Calculated properties

HSE06 hybrid DFT predicts that Ca2OF2 in P-3m1 has a calculated band gap of 6.63 eV.
HSE06 hybrid DFT predicts that ordered Ti2Mo0.5W0.5SeTe5 in Cm (uniaxial strain ε = -3% along [010]) has a calculated band gap of 0.00 eV.
r2SCAN meta-GGA predicts that PbIn3Ru2 in Pmma has a volume of 21.7 Å³ per atom.
HSE06 hybrid DFT gives Sb2InSn in P4/mmm (-3% biaxial strain in the (001) plane, other dimensions held) a calculated band gap of 0.00 eV.
HSE06 hybrid DFT predicts that zircon-type LuVO4 in I41/amd (+3% biaxial strain in the (001) plane) has a strain normal to the (001) plane of -1.478 %.
optB88-vdW gives Cu in Im-3m a volume of 12.3 Å³ per atom. In the lab, Cu (Fm-3m) shows a volume of 11.79 Å³/atom (293 K, diffraction).
r2SCAN meta-GGA gives Al8Y3Ca in R3m a formation energy of -0.53 eV per atom.
PET-OMat-S (machine-learned potential) gives MoZr2Cd in P4/mmm a volume of 20.6 Å³ per atom.
r2SCAN meta-GGA gives K6OSe2 in P-3m1 an onset of strong absorption (10 per μm) of 3.236 eV, a reflectance at 589 nm of 12.37 %, a refractive index at 589 nm of 2.085, an extinction coefficient at 589 nm of 0.011, a refractive index at 193 nm of 1.374 and an extinction coefficient at 193 nm of 1.520.
GGA-PBEsol predicts that AlLuO3 in R3m has an electron effective mass of 1.26 electron masses.
HSE12 predicts that HgZnSe2 in Cm (+1.5% uniaxial strain along [11-20]) has a calculated band gap of 1.01 eV.
r2SCAN meta-GGA predicts that B7N3P3As in Imm2 (uniaxial strain ε = +2.4% along [001]) has a lattice constant a of 2.962 Å, a lattice constant b of 2.969 Å, a lattice constant c of 30.07 Å, a density of 3.586 g/cm³, a mean distance to the nearest neighbour of 1.800 Å and a shortest distance from B to its first shell of neighbours of 1.705 Å.
SevenNet-0 (machine-learned potential) predicts that Zr6WPd in I4/mmm has a lowest optical phonon at the zone centre (negative if imaginary) of 42.19 cm⁻¹.
r2SCAN meta-GGA gives Rh9CrV2 in P4/mmm (using the V2CrCo9 cell parameters) a mean distance to the nearest neighbour of 2.448 Å and a mean distance from the Rh site to its 12 nearest neighbours of 2.450 Å.
r²SCAN+D3(BJ) gives W3Se3S2Te in Cm (+2.25% shear strain between [100] and [010]) a hole mass (harmonic mean over directions) of 0.801 m_e, a median energy of the optical transitions of 4.212 eV, an energy relative to the unstrained cell of 2.618 meV/atom and a shear stress of 1.817 GPa.
HSE06 hybrid DFT predicts that Na2SiSe3 in Cmc2_1 (+1% isotropic strain within the (001) plane) has a lattice constant a of 13.72 Å, a lattice constant b of 8.175 Å, a lattice constant c of 6.046 Å, a density of 3.046 g/cm³, a mean distance to the nearest neighbour of 2.487 Å and a shortest distance from Na to its first shell of neighbours of 2.957 Å.
RPA@r²SCAN predicts that AgCaSe2 in P4/mmm has a formation energy of -1.04 eV per atom.
HSE06 hybrid DFT predicts that Al2CoRu2 in I4/mmm has a density of states within about 0.2 eV of the Fermi level of 0.249 states/eV per atom, a spin polarisation near the Fermi level of 12.15 % and a largest spin moment on one atom of 2.445 μB.
GGA-PBEsol predicts that LaSF in P4/nmm (+0.5% biaxial strain in the (001) plane) has a lattice constant a of 4.025 Å, a lattice constant c of 6.867 Å, a density of 5.672 g/cm³, a mean distance to the nearest neighbour of 2.669 Å, a shortest distance from La to its first shell of neighbours of 2.560 Å and a longest distance from La to its first shell of neighbours of 2.560 Å. Experiment gives unstrained LaSF (P4/nmm) a = 4.042, c = 6.96 Å (powder X-ray diffraction). Experiment gives unstrained LaSF (tetragonal PbFCl type, P4/nmm) a density of 5.54 g/cm³ (298 K, directly measured, not X-ray).
r2SCAN meta-GGA predicts that AgV2O6 in P-1 has a largest spin moment on one atom of 0.471 μB and a median energy of the optical transitions of 4.826 eV.
r2SCAN meta-GGA gives InB4P4Sb in Imm2 a density of 4.417 g/cm³, a mean distance to the nearest neighbour of 2.084 Å, a lattice constant a of 3.438 Å, a lattice constant b of 3.446 Å, a lattice constant c of 25.61 Å and a mean distance from the In site to its 4 nearest neighbours of 2.477 Å.
GGA-PBEsol gives MnLaNP in P4/nmm (remark: without LO-TO splitting) a highest zone-center phonon of 725 cm⁻¹.
r2SCAN meta-GGA gives Sn2InPd4Sb in Pmm2 a volume of 19.1 Å³ per atom.
GGA-PBEsol predicts that W3TaTi in Fmm2 has a formation energy of -0.04 eV per atom.